Computed values

Task: estimate the HSE06 result for the (100) face of NiSiZr (Imm2) (7.8 Å film).
Answer: calculated energy band gap 0.00 eV

Task: estimate the HSE06 result for the (100) surface of CaCu2Zn2 (I4/mmm) (8.2 Å film).
Answer: calculated energy band gap 0.00 eV

Task: estimate the HSE06 result for the (100) face of IrRu3 (Pmmn) (4.3 Å film).
Answer: calculated energy band gap 0.00 eV

Task: estimate the BEEF-vdW result for a (010)-oriented film of Rh3ScY2 (about 14 Å thick ({110} on the underlying cubic axes), with Pt for the outermost Rh).
Answer: calculated energy band gap 0.00 eV

Q: What does r²SCAN give for the (10-10) face of CrKS2 (P-3m1) (9.3 Å film)?
A: The calculated energy band gap is 0.88 eV.

Q: What does HSE03 give for AuLaSn (P63mc)?
A: The calculated energy band gap is 0.00 eV.

Task: estimate the HSEsol result for the (10-11) face of Ge2O6Zr (P-31m) (12.4 Å film).
Answer: calculated energy band gap 4.96 eV

Task: estimate the r²SCAN result for the (11-20) face of CoCu2Ni (R3m) (5.0 Å film).
Answer: calculated energy band gap 0.00 eV

Q: What does optB88-vdW give for the (100) face of AsAuSn (C2) (10.0 Å film)?
A: The calculated energy band gap is 0.00 eV.

Q: What does r²SCAN give for Cl2GeY2 (R-3m)?
A: The calculated energy band gap is 0.35 eV.

Q: What does HSE06 give for ordered RbInSe0.5S1.5 (Pm)?
A: The calculated energy band gap is 2.43 eV.

Q: What does r²SCAN give for the (001) surface of Na3NbSe4 (I-43m) (11.0 Å film)?
A: The calculated energy band gap is 1.71 eV.

Task: estimate the HSE06 result for Cu2P (Fm-3m).
Answer: calculated energy band gap 0.00 eV

Task: estimate the LDA result for a (001)-oriented film of Mg2NiY (about 12 Å thick (on the ordered crystal's own axes)).
Answer: calculated energy band gap 0.00 eV

Task: estimate the r2SCANh result for Cu4ScInAl2Se8 (Amm2).
Answer: calculated energy band gap 1.39 eV

Task: estimate the HISS result for La2N3OTa (Immm).
Answer: calculated energy band gap 1.79 eV

Task: estimate the optB86b-vdW result for the (11-20) face of Pb3SSe2 (P-3m1) (8.5 Å film).
Answer: calculated energy band gap 1.12 eV

Q: What does HSE06+D3(BJ) give for a 2D sheet of BiHO6Se2 (Cmc21) (2 layers)?
A: The calculated energy band gap is 4.23 eV.

Task: estimate the GAM result for Bi2Nb4Si (I4/mcm).
Answer: calculated energy band gap 0.00 eV

Q: What does HSE12s give for Al2As2GaIn3P4 (Cm)?
A: The calculated energy band gap is 1.97 eV.

Task: estimate the HSE06 result for In2GaAs3 (C2221).
Answer: calculated energy band gap 0.66 eV

Q: What does optPBE-vdW give for SrCaAg4 (C2)?
A: The calculated energy band gap is 0.00 eV.

Task: estimate the HSE06 result for the (110) face of C3Hf2Mo2 (C2/m) (9.0 Å film).
Answer: calculated energy band gap 0.00 eV

Q: What does HSE12s give for AuCoO2 (R-3m)?
A: The calculated energy band gap is 1.77 eV.

Task: estimate the HSE06 result for the (100) face of ordered In0.8Ga0.2As (I-4) (19.0 Å film).
Answer: calculated energy band gap 1.23 eV
Experimentally, In0.8Ga0.2As (alloy, zinc blende, F-43m) has a band gap of 0.51 eV (film, 300 K, photoluminescence).

Q: What does PBEsol+DMFT give for a (0001) film of CoPd (about 8 Å thick ({111} on the underlying cubic axes), with Ru for the outermost Pd)?
A: The calculated energy band gap is 0.00 eV.

Q: What does HSE12 give for the (11-20) face of AgMnSe2 (P-3m1) (7.5 Å film)?
A: The calculated energy band gap is 0.00 eV.

Q: What does HISS give for the (100) face of AsHLi2Sr (Cmcm) (6.3 Å film)?
A: The calculated energy band gap is 2.15 eV.

Task: estimate the HSE06 result for the (0001) surface of Co (P6/mmm) (4.0 Å film).
Answer: calculated energy band gap 0.00 eV
As measured, bulk Co (P63/mmc) has a band gap of 0 eV (a metal, no gap).

Task: estimate the LDA result for the (100) face of Co3Fe4 (I4/mmm) (7.0 Å film).
Answer: calculated energy band gap 0.00 eV

Q: What does LDA give for the (100) face of BaCaSb (P4/nmm) (4.9 Å film)?
A: The calculated energy band gap is 0.00 eV.

Q: What does HSE06 give for the (100) face of FeTa6V (I4/mmm) (4.5 Å film)?
A: The calculated energy band gap is 0.00 eV.